{"formula": "AlBa2N3Sr", "sg": "P21/m", "case": "treated as non-magnetic", "xc": "DFT-r2SCAN", "V/N [Å³ per atom]": 20.6}
{"formula": "Ag2PtS4Zn", "sg": "P1", "xc": "r2SCAN+rVV10", "V/N [Å³ per atom]": 18.6}
{"formula": "Ba2CuN3Zr", "sg": "P-1", "xc": "DFT-r2SCAN", "V/N [Å³ per atom]": 20.3}
{"formula": "La6O15ReTaW", "sg": "Pmmm", "case": "treated as non-magnetic", "xc": "DFT-r2SCAN", "V/N [Å³ per atom]": 15.2}
{"formula": "AsS2", "sg": "P21", "xc": "r2SCAN+rVV10", "V/N [Å³ per atom]": 22.7}
{"formula": "CoSi2Y4", "sg": "P-3", "xc": "DFT-r2SCAN", "V/N [Å³ per atom]": 23.2}
{"formula": "GeLa3Pd3", "sg": "Imm2", "xc": "DFT-r2SCAN", "V/N [Å³ per atom]": 24.8}
{"formula": "AlGe2Ni", "sg": "R-3m", "xc": "DFT-r2SCAN", "V/N [Å³ per atom]": 17.8}
{"formula": "CdAl3Sb5", "sg": "P3m1", "xc": "r2SCAN+rVV10", "V/N [Å³ per atom]": 30.2}
{"formula": "InNb3", "sg": "P2/m", "xc": "DFT-r2SCAN", "V/N [Å³ per atom]": 18.9, "lab value": "InNb3 (Pm-3n): volume 18.64 Å³/atom (diffraction)"}
{"formula": "B4CdHf3", "sg": "R-3m", "xc": "DFT-r2SCAN", "V/N [Å³ per atom]": 12.8}
{"formula": "MoSe6V2", "sg": "P-31m", "xc": "r2SCAN+rVV10", "V/N [Å³ per atom]": 20.5}
{"formula": "Cl6HgRe", "sg": "R3", "xc": "r2SCAN+rVV10", "V/N [Å³ per atom]": 25.7}
{"formula": "CoPdSb2", "sg": "P-3m1", "xc": "r2SCAN+rVV10", "V/N [Å³ per atom]": 18.3}
{"formula": "Mo2O7Si", "sg": "C2", "xc": "r2SCAN+rVV10", "V/N [Å³ per atom]": 11.4}
{"formula": "Ga2O5Ta", "sg": "P21/c", "xc": "DFT-r2SCAN", "V/N [Å³ per atom]": 11.9}
{"formula": "AlCa3O12TbTi3", "sg": "Ibca", "xc": "B3LYP", "V/N [Å³ per atom]": 12.9}
{"formula": "HfNi3O5", "sg": "P21/c", "xc": "r2SCAN+U", "V/N [Å³ per atom]": 10.4}
{"formula": "NiSc2O3(O2)", "sg": "C2/c", "xc": "r2SCAN+U", "V/N [Å³ per atom]": 10.7}
{"formula": "gamma-ClCu", "xc": "DFT-r2SCAN", "V/N [Å³ per atom]": 19.2, "lab value": "volume 19.90 Å³/atom (diffraction)"}
{"formula": "GeO2Zr2", "sg": "Pmmn", "xc": "DFT-r2SCAN", "V/N [Å³ per atom]": 14.5}
{"formula": "BiGeMo", "sg": "Pnma", "xc": "r2SCAN+rVV10", "V/N [Å³ per atom]": 21.2}
{"formula": "AuInHfF6", "sg": "P-1", "xc": "DFT-r2SCAN", "V/N [Å³ per atom]": 14.4}
{"formula": "calcite-type BO3Sc", "xc": "DFT-r2SCAN", "V/N [Å³ per atom]": 10.0, "lab value": "volume 9.93 Å³/atom (diffraction)"}
{"formula": "Cu3O5Sn2", "sg": "P21/c", "xc": "r2SCAN+rVV10", "V/N [Å³ per atom]": 11.4}
{"formula": "Fe2Ni", "sg": "I4/mmm", "xc": "DFT-r2SCAN", "V/N [Å³ per atom]": 11.4}
{"formula": "Bi2CdInSr", "sg": "R-3m", "xc": "DFT-r2SCAN", "V/N [Å³ per atom]": 34.6}
{"formula": "Ge3Sb23Se43Ta", "sg": "P3", "case": "treated as non-magnetic", "xc": "r2SCAN+rVV10", "V/N [Å³ per atom]": 40.6}
{"formula": "GaSn5Sr", "sg": "Cmc21", "xc": "DFT-r2SCAN", "V/N [Å³ per atom]": 30.2}
{"formula": "AlMnSi2", "sg": "P21/m", "xc": "DFT-r2SCAN", "V/N [Å³ per atom]": 15.4}
{"formula": "CrKTe2", "sg": "Fd-3m", "xc": "r2SCAN+rVV10", "V/N [Å³ per atom]": 28.6}
{"formula": "CuO5Ru", "sg": "C2/c", "xc": "r2SCAN+rVV10", "V/N [Å³ per atom]": 13.6}